Calculations on intermetallic IrRhAl₂ (space group #123) (1/1 superlattice) with GGA-PBEsol yield a theoretical bandgap of 0.0 eV.

Calculations on lithium yttrium selenide (LiYSe₂) (space group #166) with GW (G0W0 from PBE) yield a theoretical bandgap of 2.5 eV.

Calculations on shandite-type Ni₃Sn₂S₂ ((0001) biaxial strain, ε = +1.5%) with r²SCAN yield a theoretical bandgap of 0.0 eV. As measured, unstrained Ni3Sn2S2 (R-3m) has a band gap of 0 eV (metallic, no gap).

With LDA, we obtain for NiCu2Zn (space group P4/mmm) a theoretical bandgap of 0.0 eV.

Calculations on zinc-blende aluminium arsenide (space group #216) with HSE06@PBE yield a theoretical bandgap of 2.1 eV. As measured, it has a band gap of 2.2 eV (0 K).

Calculations on ZrOs (space group Pm-3m) with rev-vdW-DF2 yield a theoretical bandgap of 0.0 eV. When it is measured, the band gap is 0 eV (a metal, no gap).

With GW (G0W0 from PBE), we obtain for 2H-stannic sulfide (uniaxial [11̄00] strain of -1.5%) (remark: doubtful: the step to a band edge, which was taken from another method's bands, may not hold here) a theoretical bandgap of 1.9 eV. When unstrained SnS2 (P-3m1) is measured, the band gap is 2.34 eV (indirect absorption edge at 5-300 K).

With HSE06@PBE, we obtain for half-Heusler LiZnAs (space group F-43m) a theoretical bandgap of 1.5 eV. As measured, LiZnAs (F-43m) has a band gap of 1.5 eV (direct).

Calculations on GaBAs₂ (space group #160) (uniaxial [0001] strain of +1.5%) with HSE yield a theoretical bandgap of 0.8 eV.

Calculations on nickel monoselenide (space group #194) (at the lattice parameters of NiS) with r²SCAN yield a theoretical bandgap of 0.0 eV.

With AM05, we obtain for intermetallic NbTaMo₂ (space group #65) a theoretical bandgap of 0.0 eV.

Calculations on zinc-blende cadmium(II) telluride (space group #216) with GW (G0W0 from PBEsol) yield a theoretical bandgap of 1.4 eV. Experimentally, it has a band gap of 1.5 eV (bulk).

With r2SCAN+rVV10, we obtain for titanium molybdenum nitride (TiMoN₂) (space group #44) ((001) biaxial strain, ε = -0.8%) (remark: doubtful: the gap is so narrow that the bands may be crossed or inverted) a theoretical bandgap of 0.0 eV.

With HSE, we obtain for cubic aluminum monophosphide (shear strain of +2.25% between the [001] and [110] directions) a theoretical bandgap of 2.2 eV. In the lab, unstrained AlP (F-43m) shows a band gap of 2.45 eV (300 K, indirect).

Calculations on cubic boron monoarsenide with RPBE+D3 yield a theoretical bandgap of 1.2 eV. When BAs (F-43m) is measured, the band gap is 1.82 eV (cubic (zinc blende), single crystal, 300 K, UV-visible absorption).

Calculations on Al₂BP₃ (space group #119) (uniaxial [100] strain of -0.5%) with r²SCAN yield a theoretical bandgap of 1.1 eV.